{"formula": "AgAuBr3", "sg": "P-1, No. 2", "xc": "r²SCAN+rVV10", "volume [Å³ per atom]": 27.2}
{"formula": "Cs3NaPu2Cl9", "sg": "P-3m1, No. 164", "xc": "r²SCAN+U", "volume [Å³ per atom]": 33.7}
{"formula": "LaZn3", "sg": "Pmmn, No. 59", "xc": "DFT (r2SCAN)", "volume [Å³ per atom]": 20.8}
{"formula": "RbKRuCl6", "sg": "P312", "xc": "r²SCAN+rVV10", "volume [Å³ per atom]": 31.8}
{"formula": "Na2AgPaBr8", "sg": "P2/m", "xc": "r²SCAN+rVV10", "volume [Å³ per atom]": 31.9}
{"formula": "C2H12N2O7P2", "sg": "P-1, No. 2", "xc": "r²SCAN+rVV10", "volume [Å³ per atom]": 8.6, "experimental value": "volume 8.93 Å³/atom (diffraction)"}
{"formula": "Ce2PtGa", "sg": "Amm2, No. 38", "xc": "DFT (r2SCAN)", "volume [Å³ per atom]": 24.9}
{"formula": "RuRh2Pt", "sg": "I-4m2, No. 119", "xc": "DFT (r2SCAN)", "volume [Å³ per atom]": 14.0}
{"formula": "NaVI4", "sg": "P-1, No. 2", "xc": "r²SCAN+U+rVV10", "volume [Å³ per atom]": 34.8}
{"formula": "LaCuBN", "sg": "P4/nmm, No. 129", "xc": "DFT (r2SCAN)", "volume [Å³ per atom]": 13.6}
{"formula": "Mg2Ga9Sn", "sg": "P4/mmm, No. 123", "xc": "DFT (r2SCAN)", "volume [Å³ per atom]": 18.7}
{"formula": "RuRh2IrGa4", "sg": "R-3m", "xc": "DFT (r2SCAN)", "volume [Å³ per atom]": 13.5}
{"formula": "Ba3MnAs3", "sg": "Cmce, No. 64", "xc": "r²SCAN+rVV10", "volume [Å³ per atom]": 32.4}
{"formula": "La2RuIr3Si4", "sg": "P-4m2, No. 115", "xc": "DFT (r2SCAN)", "volume [Å³ per atom]": 17.7}
{"formula": "C14H8N2O4", "sg": "Pc, No. 7", "xc": "r²SCAN+rVV10", "volume [Å³ per atom]": 9.9}
{"formula": "ErCo12B6", "sg": "R-3m, No. 166", "xc": "DFT (r2SCAN)", "volume [Å³ per atom]": 9.7}